Computed values

Task: estimate the HSE06 hybrid DFT result for trigonal GST (-3% equibiaxial strain in (0001)) (remark: doubtful: the run may have ended in a false, metastable or unconverged electronic or spin state).
Answer: calculated electronic band gap 0.00 eV
Experiment gives unstrained Ge2Sb2Te5 (hexagonal, P-3m1) an optical gap of 0.5 eV.

Task: estimate the GGA-PBE result for tetragonal KLaZr2O6 (potassium lanthanum zirconium oxide) (P4/mmm) (remark: doubtful: it includes the strain energy of another functional's geometry).
Answer: heat of formation -3.18 eV/atom

Task: estimate the GGA-PBEsol result for Co2Ni2Ag (R-3m).
Answer: average volume per atom 11.8 Å³/atom

Task: estimate the revPBE result for trigonal MgZn5S3Se3 (P3m1).
Answer: CBM effective mass 0.16 m_0

Q: What does GGA-PBEsol give for cubic cesium hexachlorogermanate (Fm-3m) (-0.75% equibiaxial strain in (001)) (remark: without LO-TO splitting)?
A: The highest optical phonon frequency at Γ is 295 cm^-1.

Task: estimate the DFT-LDA result for hexagonal NbReS4 (niobium rhenium sulfide) (P-6m2) (remark: doubtful: it includes the strain energy of another functional's geometry).
Answer: heat of formation -1.03 eV/atom

Task: estimate the PBEsol0 result for tetragonal BaSrHf2O6 (barium strontium hafnium oxide) (I-42m).
Answer: calculated electronic band gap 6.02 eV

Q: What does GGA-PBE give for Ca2AlAsO6 (Fm-3m) (at 6 GPa)?
A: The CBM effective mass is 0.35 m_0.

Task: estimate the PBE+D3(BJ) result for VAsH (P3m1) (on the lattice of VAsF).
Answer: average nearest-neighbor distance 2.098 Å and mean H-site bond distance (CN = 3) 1.853 Å

Task: estimate the GGA-PBEsol result for rhombohedral K4PbP2 (potassium lead phosphide) (R-3m).
Answer: heat of formation -0.10 eV/atom

Q: What does GGA-PBEsol give for a sheet of VMoO5 (+2% uniaxial strain in its plane, at right angles to a shortest lattice vector, other dimensions held) (remark: doubtful)?
A: The largest on-site spin moment is 0.349 Bohr magnetons.

Task: estimate the rev-vdW-DF2 result for monoclinic FeNbTe4 (iron niobium telluride) (P2/m).
Answer: calculated electronic band gap 0.00 eV

Task: estimate the GGA-PBE result for GaAl2P3 (Cm).
Answer: E − E(Imm2 ordering) -0.280 meV per atom

Q: What does GGA-PBE give for monoclinic Si4CGe3 (Pm) (uniaxial [001] strain of +3.6%)?
A: The maximum first-shell C–neighbour separation r_max is 2.227 Å and the average transverse strain is -0.484 %.

Task: estimate the GGA-PBEsol result for monoclinic Ca3MnO4 (calcium manganese oxide) (C2/m) (+1% equibiaxial strain in (010)).
Answer: largest on-site spin moment 4.319 Bohr magnetons, energy difference ΔE with respect to the unstrained lattice 1.739 meV per atom and mean in-plane stress (negative in compression) 2.299 GPa

Task: estimate the HSE06 hybrid DFT result for PbSrSn2O6 (P4mm).
Answer: calculated electronic band gap 2.53 eV

Task: estimate the r2SCAN meta-GGA result for Nb6CoCu (Pm-3) (+1.6% uniaxial strain along [001]).
Answer: average volume per atom 16.5 Å³/atom

Task: estimate the r2SCAN+D3(BJ) result for tetragonal ZnCdSnO3 (zinc cadmium tin oxide) (P4mm).
Answer: heat of formation -1.10 eV/atom

Task: estimate the GGA-PBEsol result for tetragonal TaSbSe5 (I4mm).
Answer: D_calc 3.702 g/cm³, average nearest-neighbor distance 2.488 Å, a 6.502 Å, c 14.80 Å and mean Sb-site bond distance (CN = 5) 2.787 Å

Task: estimate the r2SCAN meta-GGA result for trigonal Ir2AgCuAl12 intermetallic (P3m1) (under 20 GPa pressure).
Answer: near-Fermi-level density of states (DOS, window half-width ≈ 0.4 eV) 0.276 states/eV per atom

Task: estimate the HSE06@PBE result for trigonal InAlN2 (indium aluminum nitride) (P3m1).
Answer: calculated lowest direct band-gap energy E_dir 2.052 eV
In the lab, Al0.5In0.5N (alloy, wurtzite, P63mc) shows an optical gap of 2.56 eV (film, sputtered on sapphire, degenerate n-type 10^20-10^21 cm-3, Burstein-Moss shifted).

Q: What does PET-OMat-S (machine-learned potential) give for NbSiC2 (R3m) (remark: without LO-TO splitting)?
A: The highest optical phonon frequency at Γ is 702 cm^-1.

Q: What does GGA-PBEsol give for hexagonal In2GaAlSe6 (indium gallium aluminum selenide) (P-6m2) (remark: doubtful)?
A: The G_VRH is 19.35 GPa, the VRH-averaged elastic modulus E is 52.79 GPa, the elastic modulus C11 is 86.17 GPa, the elastic modulus C12 is 69.33 GPa, the elastic modulus C13 is 37.40 GPa and the elastic modulus C33 is 122.3 GPa.

Task: estimate the HSEsol result for zinc-blende AlP (F-43m) (-4.5% uniaxial strain along [110], other dimensions held).
Answer: calculated electronic band gap 1.79 eV
In experiments on unstrained AlP (F-43m), the band gap is 2.52 eV.

Task: estimate the PET-OMAD-S (machine-learned potential) result for cubic TiGe (titanium germanide) (F-43m).
Answer: average volume per atom 24.0 Å³/atom

Q: What does r2SCAN meta-GGA give for orthorhombic HZO (P21212)?
A: The average volume per atom is 12.3 Å³/atom.

Task: estimate the vdW-DF-cx result for trigonal selenium (P3121).
Answer: average volume per atom 24.2 Å³/atom
Measurements on it find a volume of 26.10 Å³/atom (diffraction).

Task: estimate the PET-OMAD-S (machine-learned potential) result for epsilon-iron (uniaxial [11-20] strain of -1.5%).
Answer: energy difference ΔE with respect to the unstrained lattice 3.436 meV per atom and axial stress under uniaxial loading (tensile positive) -7.626 GPa

Q: What does PET-MAD-S 1.6+D3(BJ) (machine-learned potential) give for rhombohedral Cd2SeTe (R3m) (-1% equibiaxial strain in (0001))?
A: The lowest Γ-point phonon frequency excluding acoustic modes (imaginary reported as negative) is 31.59 cm^-1.

Q: What does rigid-ion Morse (force field) give for Ruddlesden-Popper barium orthostannate (I4/mmm) (remark: without LO-TO splitting)?
A: The highest optical phonon frequency at Γ is 681 cm^-1.

Q: What does GW (G₀W₀@PBE) give for LaF3 (Pm-3m) (remark: doubtful)?
A: The calculated electronic band gap is 9.90 eV.
In the lab, LaF3 (P-3c1) shows a band gap of 9.7 eV.

Q: What does r2SCAN meta-GGA give for Ti2Rh (I4/mcm)?
A: The near-Fermi-level density of states (DOS, window half-width ≈ 0.2 eV) is 1.425 states/eV per atom.